1. 4H-carborundum, P63mc (form 1) before relaxation: GGA-PBEsol cell volume per atom 10 Å³/atom; vs measured: SiC (R3m): volume 10.33 Å³/atom (diffraction)
2. LaAlO₃ (lanthanum aluminium oxide) (space group I4/mcm): MACE-MPA-0+D3(BJ) (machine-learned potential) cell volume per atom 11 Å³/atom; vs measured: LaAlO3 (Pm-3m): volume 11.08 Å³/atom (diffraction)
3. KNbO₃ (potassium metaniobate) (space group Amm2): revPBE cell volume per atom 14 Å³/atom; vs measured: volume 12.94 Å³/atom (diffraction)
4. Ni₂GeSi (space group Pmn2₁): GGA-PBE cell volume per atom 13 Å³/atom
5. In2GaAlS6 (space group P-6m2): GGA-PBEsol cell volume per atom 21 Å³/atom
6. IrPt₃Si₄ (space group Pm), (001) biaxial strain, ε = -3%: GGA-PBE cell volume per atom 15 Å³/atom
7. CrBaSb₂ (space group I4/mmm): GGA-PBE cell volume per atom 30 Å³/atom
8. V₆PN₂ (space group P3̄1m), P3̄1m atomic arrangement with 33% mixed pairs: LDA cell volume per atom 11 Å³/atom
9. Ga₅CoHf (space group P4/mmm), (001) biaxial strain, ε = +1%: MACE-MPA-0 (machine-learned potential) cell volume per atom 16 Å³/atom
10. Ga₂BiScO₆ (space group R3): SevenNet-0+D3(BJ) (machine-learned potential) cell volume per atom 11 Å³/atom
11. ZnGeN₂ (zinc germanium dinitride) (space group R3m): r²SCAN cell volume per atom 12 Å³/atom; vs measured: ZnGeN2 (Pna21): volume 11.40 Å³/atom (diffraction)
12. PbHfSr₂O₆ (space group Fm3̄m), at p = 5 GPa: LDA cell volume per atom 14 Å³/atom
13. SnSi₃ (space group P2₁/m): CHGNet 0.3.0 (machine-learned potential) cell volume per atom 24 Å³/atom
14. wurtzite gallium(III) antimonide, (0001) biaxial strain, ε = +2.4%: GGA-PBEsol cell volume per atom 30 Å³/atom
15. CdZnS2 (space group P3m1): PET-MAD-S 1.6 (machine-learned potential) cell volume per atom 22 Å³/atom
16. zinc blende aluminum monophosphide (space group F4̄3m): GGA-PBEsol cell volume per atom 20 Å³/atom
17. Al₃GaO₆ (space group R32), R32 atomic arrangement with 50% mixed pairs: GGA-PBE cell volume per atom 9 Å³/atom
18. VZrC₂ (space group C2/m), under uniaxial strain of +0.8% in the [100] direction: GGA-PBE cell volume per atom 11 Å³/atom
19. NbTaTiN₃ (space group Imm2), (010) biaxial strain, ε = +2.4%: GGA-PBEsol cell volume per atom 11 Å³/atom
20. SnSi₁₁ (space group P3m1), (0001) biaxial strain, ε = -1.5%: GFN1-xTB (tight binding) cell volume per atom 22 Å³/atom
21. SnAg₆Sb (space group Pmm2): SevenNet-l3i5 (machine-learned potential) cell volume per atom 20 Å³/atom
22. Zn₄CdS₅ (space group R3m): SevenNet-0 (machine-learned potential) cell volume per atom 21 Å³/atom
23. B1 scandium monoantimonide: GGA-PBE cell volume per atom 25 Å³/atom; vs measured: volume 25.14 Å³/atom (diffraction)
24. Cs2NaSbCl6 double perovskite (space group Fm-3m): GGA-PBEsol cell volume per atom 31 Å³/atom
25. TaZrN₂ (space group P6̄): SevenNet-l3i5 (machine-learned potential) cell volume per atom 12 Å³/atom
26. TiZrN₂ (space group R3̄m), (0001) biaxial strain, ε = +3%: GGA-PBEsol cell volume per atom 11 Å³/atom
27. ZrHf2SSe5 (space group P3m1): r²SCAN+rVV10 cell volume per atom 25 Å³/atom
28. ZrMoN2 (space group P4/mmm): PET-OMAD-S (machine-learned potential) cell volume per atom 11 Å³/atom
29. TaNbAsP (space group Imm2): GGA-PBE cell volume per atom 17 Å³/atom
30. ZrHf₃N₄ (space group Cmmm): PET-OMat-S (machine-learned potential) cell volume per atom 12 Å³/atom
31. Pt₂Si (diplatinum silicide) (space group P6₃/mmc), at p = 20 GPa: MACE-MPA-0 (machine-learned potential) cell volume per atom 14 Å³/atom; vs measured: Pt2Si (I4/mmm) at ambient pressure: volume 15.49 Å³/atom (diffraction)
32. MgAg2SiS4 (space group I-42m): GGA-PBEsol cell volume per atom 21 Å³/atom